Simulation summary

* W2GeSi3 [P2/m, monoclinic], Ge-site Zn, 1 out of 4: LAK electronic DOS in a window of about ±0.4 eV centered on the Fermi energy 0.236 states/eV per atom
* GeSiCSn [P3m1, trigonal]: rev-vdW-DF2 electronic DOS in a window of about ±0.2 eV centered on the Fermi energy 0.067 states/eV per atom
* B2 TaMo: DFT-PBE crystallographic density Dx 13.65 g/cc, avg. NN distance rNN 2.797 Å, average nearest-neighbor distance around Mo (CN = 8) 2.797 Å, average nearest-neighbor distance around Ta (CN = 8) 2.797 Å
* AgAl [P2/m, monoclinic]: DFT-PBE minimum atomic pair distance r_min 2.693 Å
* LiBiCl2Br2 [Cmmm], sheet, 2 layers: PBE+D3(BJ) cleaving energy 0.2 J m⁻²
* Sc2Ge2Se5 [P-3m1, trigonal], atomically thin sheet, 1L: rVV10 avg. NN distance rNN 2.755 Å, thickness t measured between outermost atomic centres 12.98 Å, unit-cell edge length a 3.971 Å
* NaLiCl2 [P4/mmm, tetragonal], neutral Cl-site vacancy (next to 4 Li and 2 Na), periodic cell with 32 atoms: HSE06@PBE calculated width of the largest electronic gap close to EF 4.806 eV, calculated highest occupied to lowest unoccupied eigenvalue gap 1.127 eV, total spin magnetic moment of the cell 1 Bohr magnetons, highest spin magnetic moment among all atomic sites 0.021 Bohr magnetons
* ZrNBr, atomically thin sheet: DFT-PBEsol valence band maximum below the vacuum level 6.2 eV
* In3Ga2AlP6 [Cm, monoclinic], Ga-site Pb (site 2 of 2), 1 out of 6: DFT (LDA) (remark: doubtful) total spin magnetic moment of the cell 0.174 Bohr magnetons, highest spin magnetic moment among all atomic sites 0.032 Bohr magnetons
* In5GaS6, sheet: DFT-r2SCAN (remark: doubtful) electron affinity χ 4.4 eV
* C16 Zr2Fe, neutral interstitial Fe, periodic cell with 24 atoms: LAK electronic DOS in a window of about ±0.4 eV centered on the Fermi energy 0.817 states/eV per atom
* Fe2RuPb [Fm-3m, cubic], (110) face, d_slab = 6.5 Å: DFT-PBE net spin moment 1.6 μB per atom
* LiHg3, (0001) film, about 7 Å thick: WC (remark: doubtful) electronic DOS in a window of about ±0.2 eV centered on the Fermi energy 0.436 states/eV per atom
* Al2NP [R3m], (11-20) surface, 7.0 Å film: PET-OMat-S (machine-learned potential) surface energy γ 0.5 J m⁻²
* Li2TaNbO6 [R-3, rhombohedral]: DFT-PBE unit-cell edge length a 5.208 Å, cell parameter along the c axis 13.85 Å, crystallographic density Dx 5.875 g/cc
* β-Si3N4 [P63/m, hexagonal], (0001) face, d_slab = 4.4 Å: DFT-PBEsol (remark: doubtful: it includes the strain energy of another functional's geometry) surface energy γ 3.0 J m⁻²; vs measured: Si3N4 (phase not stated): mean surface energy 1.8 J/m² (powder, clean, not oxidised)
* LiPd [P-6m2], neutral Li vacancy, 36-atom cell: DFT-PBEsol electronic DOS in a window of about ±0.4 eV centered on the Fermi energy 0.318 states/eV per atom
* Cd2SbAuTe5 [P3m1, trigonal], neutral Te-on-Au antisite defect, periodic cell with 36 atoms: rev-vdW-DF2 electronic DOS in a window of about ±0.4 eV centered on the Fermi energy 0.417 states/eV per atom
* W2MoGeSi5 [Cm, monoclinic], neutral Ge-on-Si antisite defect (next to 3 Mo, 5 Si and 2 W), periodic cell with 27 atoms: DFT-PBE electronic DOS in a window of about ±0.4 eV centered on the Fermi energy 0.162 states/eV per atom
* BaSrTi2O6 [P4mm, tetragonal], O-site N (site 4 of 4), 8.33% N substitution: DFT-r2SCAN unit-cell edge length a 3.961 Å, cell parameter along the c axis 7.975 Å, mean dopant–neighbour distance over the 2 closest atoms 1.957 Å, relative change in mean atomic volume 0.561 %
* sudburyite (PdSb) [P63/mmc], (10-10) surface, 10.6 Å film: DFT-PBEsol avg. NN distance rNN 2.683 Å, slab thickness between the outermost nuclei 9.037 Å, minimum atomic pair distance r_min 2.670 Å
* PtCu4 [Immm, orthorhombic], (001) face, d_slab = 19.7 Å: DFT-r2SCAN (remark: doubtful: it includes the strain energy of another functional's geometry) surface energy γ 1.9 J m⁻²
* InGaN2 [R-3m, rhombohedral], (010) face, d_slab = 9.5 Å: DFT-r2SCAN (remark: doubtful: so small a gap may close between the k-points) calculated band gap 0.1 eV; vs measured: In0.5Ga0.5N (alloy, wurtzite, P63mc): band gap 1.75 eV (film, 295 K, optical absorption)
* LuSi2NbO8 [I-4m2, tetragonal], Si-site Ga (site 2 of 2), 1 out of 6: DFT-PBEsol unit-cell edge length a 6.596 Å, cell parameter along the c axis 6.032 Å, mean dopant–neighbour distance over the 4 closest atoms 1.808 Å, relative change in mean atomic volume 1.887 %